formula  symmetry  functional  volume [Å³ per atom]  expt.
SO3  P21/c, #14  rVV10  13.2  volume 13.78 Å³/atom (diffraction)